{"formula": "CdAlS2Cl", "sg": "P2/m", "xc": "HSE06@PBE", "calculated band gap [eV]": 2.2}
{"formula": "Y2Ti2O5Se2", "sg": "I4/mmm", "case": "at 4 GPa", "xc": "DFT (PBEsol)", "calculated band gap [eV]": 0.0}
{"formula": "wurtzite GaP", "sg": "P63mc", "observed": "GaP (P63mc): band gap 2.19 eV (nanostructure, film, 10 K, photoluminescence excitation)", "xc": "PBE0@PBE", "calculated band gap [eV]": 2.9}
{"formula": "rutile GeO2", "sg": "P42/mnm", "observed": "band gap 4.6 eV (rutile, single crystal, spectroscopic ellipsometry)", "xc": "DFT-LDA", "calculated band gap [eV]": 1.9}
{"formula": "Nb5CN4", "sg": "R-3m", "case": "at 20 GPa", "xc": "DFT (PBEsol)", "calculated band gap [eV]": 0.0}
{"formula": "B1 YN", "observed": "band gap 1.5 eV", "xc": "r2SCAN meta-GGA", "calculated band gap [eV]": 0.6}
{"formula": "α-GaPO4", "sg": "P3121", "case": "+2% biaxial strain in the (0001) plane", "observed": "unstrained GaPO4 (P3121): band gap 7.1 eV", "xc": "HSE06@PBE", "calculated band gap [eV]": 6.2}
{"formula": "HfSi2N4", "sg": "P21/m", "case": "on the lattice of GeSi2N4", "xc": "PBE0@PBE", "calculated band gap [eV]": 4.4}
{"formula": "HgMg3S3Te", "sg": "Cm", "xc": "DFT (PBEsol)", "calculated band gap [eV]": 1.0}
{"formula": "InGaAlP3", "sg": "Cm", "case": "+1.5% biaxial strain in the (100) plane, other dimensions held", "xc": "DFT (PBEsol)", "calculated band gap [eV]": 1.2}
{"formula": "LiF", "observed": "band gap 13.7 eV (single crystal, direct)", "xc": "r2SCAN+D3(BJ)", "calculated band gap [eV]": 10.3}
{"formula": "ZnPbO2", "sg": "P4mm", "case": "+1.6% uniaxial strain along [110], other dimensions held", "xc": "vdW-DF-cx", "remark": "doubtful: it relaxed to a cell whose proportions differ from the given one's by over 8%", "calculated band gap [eV]": 1.3}